Calculated properties

formula	symmetry	method	average volume per atom [Å³/atom]	experiment
ZrCl2	Fmm2	MACE-MPA-0+D3(BJ) (machine-learned potential)	22.9	ZrCl2 (R3m): volume = 21.33 Å³/atom (diffraction)
Ti3Te4	#12	GGA-PBEsol	23.0	-
PtRuTa2	#12	GGA-PBEsol	15.8	-
Ni2TaTiSi2	#38	PET-OMat-S (machine-learned potential)	13.7	-
PbFeO3	#148	r²SCAN+rVV10	14.3	-
In2ScY2	#127	MACE-MPA-0 (machine-learned potential)	27.7	-
Hf2C	#227	GGA-PBEsol	16.1	-
Rb2TeSeS4	#1	DFT-LDA	28.7	-